First-principles data

At the PBEsol level, the (10-10) ZrN surface in P63/mmc (film thickness 11.0 Å) shows an average DOS within approximately ±0.2 eV of the Fermi level of 0.394 states/eV per atom.

According to SevenNet-l3i5 (machine-learned potential), LaYTa2O8 in P2 has a Voigt–Reuss–Hill shear modulus of 57.92 GPa and an E_VRH of 150.2 GPa.

According to PBE, the (100) surface of SiO2 in Pna21 (5.1 Å film) has a surface energy γ of 0.67 J/m². As measured, SiO2 (phase not stated) has a mean surface energy of 0.3 J/m².

At the LDA level, the (11-20) Hg3Zn2Se2Te3 surface in R3m (film thickness 8.9 Å) shows an E_vac − E_VBM of 5.40 eV.

According to r²SCAN, the neutral H interstitial in Na5Cl4Br in R-3m (30-atom supercell, referenced to the pure elements) (remark: doubtful: it includes the strain energy of another functional's geometry) has a ΔEf of 2.49 eV.

At the HSE06@PBE level, the (100) Li3AgCl3Br surface in I4mm (film thickness 7.8 Å) shows an E_vac − E_VBM of 7.09 eV.

According to PET-MAD-S 1.6 (machine-learned potential), a Sn-on-Mg substitution in Ca2Mg3In in R-3m (1 in every 12 substituted) has an energy of substitution of -1.01 eV.

According to Stillinger-Weber (force field), Cd4ZnSeS4 in Cm has a vt (polycrystal) of 2.673 km s⁻¹ and a Debye temperature ΘD from the average sound velocity of 305.5 K.

At the PBE level, the (11-20) surface of Ru2NiCu in R-3m (7.8 Å film) shows an average DOS within approximately ±0.2 eV of the Fermi level of 1.507 states/eV per atom.

At the PBEsol level, the (001) bcc In surface (film thickness 5.6 Å) (remark: doubtful: the k-mesh, or the interpolation on it, may be too coarse) shows an average DOS within approximately ±0.2 eV of the Fermi level of 0.577 states/eV per atom.

At the r²SCAN level, tetragonal SrTiO3 in I4/mcm shows an average volume per atom of 11.9 Å³/atom. In experiments on it, the volume is 11.84 Å³/atom (diffraction).

According to LDA, B2 CoFe in Pm-3m has an average DOS within approximately ±0.2 eV of the Fermi level of 0.823 states/eV per atom, an average vF of 3.479 10⁵ m/s, a spin polarization P close to the Fermi level of -60.09 % and a maximum atom-resolved spin moment of 2.742 μ_B. In the lab, CoFe (Pm-3m) shows an ordered moment of 3 μB (B2, for Fe, ordered alloy, approximate value, polarised neutron diffraction).

At the PET-OMat-S (machine-learned potential) level, NiAg3 in Pm-3m shows an average volume per atom of 16.0 Å³/atom.

At the HSE06@PBE level, InAl5N6 in Pm shows a calculated band-gap energy of 3.39 eV.

At the PBEsol level, Y4Al2SnPbSi4 in P-1 shows a formation energy per atom of -0.55 eV/atom.

At the MACE-MPA-0+D3(BJ) (machine-learned potential) level, a W-on-Mo substitution in a sheet of MoS2 (1 in every 12 substituted) shows an energy of substitution of 0.02 eV.

According to PBEsol+D3, the (11-20) surface of InGaSb2 in P3m1 (9.1 Å film) (remark: doubtful: it includes the strain energy of another functional's geometry) has a surface energy γ of 0.54 J/m².

According to PBEsol, the (010) SnSiO4 surface in P21/c (film thickness 6.8 Å) has an electron affinity (EA) of 5.83 eV.

According to PBE, a Cd-on-Na substitution (site 2 of 3) in NaAgCl2 in P3m1 (Cd doping level: 16.7%) (remark: doubtful) has a total spin magnetic moment of the cell of 0.222 μ_B and a maximum atom-resolved spin moment of 0.052 μ_B.

At the PBE level, the (100) Ti3NbN4 surface in I4/mmm (film thickness 8.6 Å) shows a surface energy γ of 1.26 J/m².

According to PBEsol, Ga2AlN3 in P3m1 (+4.5% biaxial strain in the (0001) plane ({111} of the parent cubic lattice)) has a unit-cell edge length a of 3.294 angstrom and a cell length c of 7.583 angstrom.

According to PBE, a neutral As vacancy in InAs (32-site supercell) (remark: doubtful) has a total spin magnetic moment of the cell of 0.348 μ_B and a maximum atom-resolved spin moment of 0.018 μ_B.

According to PW91, NiTe2 in Pa-3 has a calculated HOMO-LUMO energy gap ΔEHL of 0.000 eV.

At the r²SCAN level, a W-on-Ti substitution in vacancy-ordered double perovskite Rb2TiCl6 in Fm-3m (1 in every 4 substituted) (remark: doubtful: it includes the strain energy of another functional's geometry) shows an energy of substitution of 4.28 eV.